Simulation summary

Q: What does hybrid DFT (HSE06) give for VHfS4 in P2/m?
A: The maximum site-projected spin moment is 1.007 μ_B.

Q: What does DFT (r2SCAN) give for a neutral F interstitial in LiBaF3 in Pm-3m (40-atom cell)?
A: The calculated largest energy gap near the Fermi level is 5.257 eV and the calculated HOMO-LUMO energy gap ΔEHL is 1.502 eV.
In the lab, undoped LiBaF3 (Pm-3m) shows an optical gap of 10.08 eV (single crystal, VUV absorption edge).

Task: estimate the DFT (PBE) result for PbCs2GeCl6 in Fm-3m.
Answer: V/N 33.7 A^3/atom

Q: What does DFT (PBEsol) give for a neutral vacant W site in WTiLi2O6 in R3 (40-atom cell, from the pure elements) (remark: doubtful: it includes the strain energy of another functional's geometry)?
A: The formation energy is 12.29 eV.

Task: estimate the r²SCAN+D3(BJ) result for an atomically thin sheet of SbInSeTe2 in R3m (1 layer) (remark: doubtful).
Answer: CBM depth below vacuum 4.24 eV

Task: estimate the DFT (PBE) result for the (001) facet of orthorhombic MnP in Pnma (11.7 Å film).
Answer: DOS within ~0.2 eV of EF 0.564 states/eV per atom, degree of spin polarisation around EF -36.49 % and maximum site-projected spin moment 2.272 μ_B

Q: What does PET-OMat-S (machine-learned potential) give for the (0001) facet of covellite CuS in P6_3/mmc (13.7 Å film)?
A: The E_surf is 0.59 J/m2.

Task: estimate the DFT-LDA result for a sheet of γ-GaSe in R3m (1 layer) (remark: doubtful: it includes the strain energy of another functional's geometry).
Answer: enthalpy of formation -0.50 eV per atom

Task: estimate the HSE06@PBE result for the (100) facet of AlGaN2 in Pmn2_1 (4.8 Å film).
Answer: calculated min. direct gap 2.745 eV

Q: What does DFT (PBEsol) give for PbSbAsO6 in P312?
A: The K0 is 112 GPa.

Q: What does DFT (PBEsol) give for the (110) facet of chalcopyrite SnCdAs2 in I-42d (8.6 Å film)?
A: The calculated min. direct gap is 0.747 eV.
When bulk SnCdAs2 (I-42d) is measured, the band gap is 0.26 eV.

Q: What does HSE06@PBE give for the (11-20) facet of Cd2SSe in P3m1 (8.6 Å film)?
A: The ionization potential is 6.59 eV.

Task: estimate the PBEsol+D3(BJ) result for the (001) facet of cotunnite-type BaH2 (7.8 Å film).
Answer: ionization potential 3.67 eV

Q: What does DFT (PBEsol) give for the (11-20) facet of Mg2PCl in P-6m2 (11.2 Å film)?
A: The calculated min. direct gap is 1.590 eV.

Q: What does PET-OMat-S (machine-learned potential) give for wurtzite SiGe?
A: The V/N is 22.0 A^3/atom.

Task: estimate the DFT (PBE) result for a neutral V-on-Ta antisite in TaNbVN3 in P3 (36-atom cell).
Answer: DOS within ~0.4 eV of EF 0.226 states/eV per atom

Task: estimate the revPBE result for the (001) facet of MnKS2 in C2/c (4.9 Å film).
Answer: CBM depth below vacuum 2.63 eV

Task: estimate the DFT (PBEsol) result for the (010) facet of GaIn3Te4 in P-1 (7.0 Å film).
Answer: work function 4.37 eV

Task: estimate the DFT (r2SCAN) result for an atomically thin sheet of CdI2-type FeBr2 (3 layers).
Answer: DOS within ~0.2 eV of EF 0.817 states/eV per atom, degree of spin polarisation around EF -100 % and maximum site-projected spin moment 3.577 μ_B

Q: What does rev-vdW-DF2 give for Sb substituting for Te in MoSeTe in P-6m2 (1 in 8)?
A: The energy of substitution is 0.99 eV.

Q: What does DFT (PBEsol) give for a neutral vacant Al site in BiAlNi6 in P4/mmm (32-atom cell)?
A: The average nearest-neighbor outward relaxation at the defect site is -0.048 angstrom and the greatest distance moved by any host atom is 0.097 angstrom.

Q: What does DFT-LDA give for a neutral vacant Zn site in a sheet of In2ZnS4 (28-atom cell, from the pure elements)?
A: The formation energy is 4.16 eV.

Q: What does RPBE give for a Cd atom occupying an Al lattice site (site 2 of 3) in GaAl3Be2O8 in Pm (1 in 9) (remark: doubtful: it includes the strain energy of another functional's geometry)?
A: The energy of substitution is 7.25 eV.

Task: estimate the DFT (PBEsol) result for the (100) facet of PbBa2As2 in Cmc2_1 (6.7 Å film).
Answer: ionization potential 3.43 eV

Q: What does DFT (PBE) give for the (110) surface of PdSn4 in Ccce (8.4 Å film)?
A: The work function is 4.16 eV.

Q: What does hybrid DFT (HSE06) give for the (110) facet of Mg2Na2SbAs in Pmma (6.7 Å film)?
A: The ionization potential is 4.61 eV.

Q: What does DFT (PBEsol) give for In2ScYN4 in C2/m (remark: doubtful)?
A: The orientationally averaged effective hole mass (harmonic average) is 0.610 m₀.

Task: estimate the DFT (r2SCAN) result for ZnHg3S2Te2 in Cm.
Answer: V/N 28.7 A^3/atom

Task: estimate the DFT (r2SCAN) result for a Pb atom occupying a Sb lattice site in La5Sb3 in P6_3/mcm (1 in 12).
Answer: energy of substitution 1.21 eV

Task: estimate the PBEsol+D3(BJ) result for an atomically thin sheet of GaS in R-3m (4 layers).
Answer: CBM depth below vacuum 4.03 eV

Q: What does MACE-MPA-0 (machine-learned potential) give for Nb substituting for Mo (site 2 of 2) in TaMoN2 in P3m1 (1 in 8)?
A: The energy of substitution is -1.15 eV.

Task: estimate the DFT (PBEsol) result for Cr2Ti3N5 in C2/m.
Answer: enthalpy of formation -1.40 eV per atom